First-principles data

rev-vdW-DF2 predicts that SnGeS₃ [P2₁/c] has a volume per atom of 24.3 Å^3/atom. As measured, it has a volume of 24.47 Å³/atom (diffraction).

PBEsol predicts that LaAu3Ge [Cm] has a volume per atom of 20.9 Å^3/atom.

rVV10 predicts that W₂S₃Se [Pc] has a volume per atom of 19.3 Å^3/atom.

SevenNet-0 (machine-learned potential) predicts that TaZr₄C₄ [I4/m] has a volume per atom of 14.2 Å^3/atom.

r2SCAN predicts that HgSnS₂ [P-1] has a volume per atom of 24.2 Å^3/atom.

r2SCAN gives BiCu₆AsTe₈ [Amm2] a volume per atom of 27.6 Å^3/atom.

optPBE-vdW predicts that La2Lu4IrTe2 [Amm2] has a volume per atom of 28.0 Å^3/atom.

r2SCAN gives V6Nb [R-3] a volume per atom of 14.0 Å^3/atom.

r2SCAN predicts that Sn₂Ni₄Sm [I4/mcm] has a volume per atom of 16.5 Å^3/atom.

LAK gives ScSbO4 [P21/c] a volume per atom of 12.0 Å^3/atom.

r2SCAN gives Ca₂Cs₂PSb [P4mm] a volume per atom of 39.4 Å^3/atom.

PBEsol predicts that GaAlLi₂Se₄ [P-42m] has a volume per atom of 22.7 Å^3/atom.

PET-OMat-S (machine-learned potential) gives In2AlGa3N2As4 [P1] a volume per atom of 20.5 Å^3/atom.

r2SCAN gives Zn₂CdSTe₂ [I-4m2] a volume per atom of 27.3 Å^3/atom.

PBEsol gives AuGa [Pnma] a volume per atom of 17.4 Å^3/atom. Experimentally, AuGa (Pnma) has a volume of 17.14 Å³/atom (diffraction).

MACE-MPA-0+D3(BJ) (machine-learned potential) gives Al₂In₃Sb₅ [I-4m2] a volume per atom of 32.2 Å^3/atom.

Stillinger-Weber (force field) predicts that Zn2CdHgTe3Se [Cm] has a volume per atom of 29.4 Å^3/atom.

HSE06 predicts that CdZn₂Li₃Rb₃S₆ [F222] has a volume per atom of 22.9 Å^3/atom.

PET-OMat-S (machine-learned potential) gives ZnCuPd₃ [Cmcm] a volume per atom of 14.3 Å^3/atom.

PBEsol gives NiSrTeO₆ [P312] a volume per atom of 13.1 Å^3/atom.

optB88-vdW predicts that PtSSe [P-3m1] has a volume per atom of 20.5 Å^3/atom.

PBEsol predicts that GaNiY [Pnma] has a volume per atom of 17.3 Å^3/atom.

PBEsol gives Cu3Se2Cl2 [I213] a volume per atom of 21.7 Å^3/atom.

PBEsol gives Ba2Mn2AlIn5 [I4/mmm] (remark: not the ground state) a volume per atom of 25.3 Å^3/atom.